[r2SCAN+D3(BJ)] Mo4Se3S5 (space group Cm), -2.4% biaxial strain in the (100) plane (remark: doubtful): mean electron effective mass = 0.52 m_e
[PW91] AuI, sheet: electron affinity = 2.92 eV
[r2SCAN] Sn₅GeSi₄ (space group R3m, #160): density of states within about 0.2 eV of the Fermi level = 0.151 states/eV per atom
[PBEsol] Li₂AuGa (space group F4̄3m, #216), under an applied pressure of 5 GPa: density of states within about 0.2 eV of the Fermi level = 0.281 states/eV per atom, mean Fermi velocity = 10.78 10⁵ m/s
[PBE+D2] InS (indium monosulfide), nanosheet, uniaxial strain εyy = +1.6%, y in-plane and ⊥ shortest lattice vector (remark: doubtful): hole mass (harmonic mean over directions) = 3.591 m_e
[PET-OMat-S (machine-learned potential)] ZnPtF6 (space group R-3), on the lattice of NiPtF6: elastic constant C44 = 38.95 GPa
[PBEsol] Mn₃Ga (space group Pm3̄n, #223): density of states within about 0.2 eV of the Fermi level = 1.426 states/eV per atom, spin polarisation near the Fermi level = 31.77 %, largest spin moment on one atom = 0.293 μB; vs experiment: Mn3Ga (I4/mmm): ordered moment 2 μB (powder, for Mn, neutron diffraction)
[GFN1-xTB (tight binding)] Sn₂GeSi₅ (space group Pm, #6): lowest optical phonon at the zone centre (negative if imaginary) = 26.23 cm⁻¹
[PBE] SnSi2Ge3 (space group P3m1): volume = 24.7 Å³/atom
[r2SCAN] MnFeNi (space group P3m1), -2.25% uniaxial strain along [0001], other dimensions held: computed band gap = 0.00 eV
[PET-OMat-S (machine-learned potential)] L21 FeCo₂Si: bulk modulus = 185 GPa
[MACE-MPA-0 (machine-learned potential)] Ti₂NbVN₄ (space group R3m, #160): bulk modulus = 254 GPa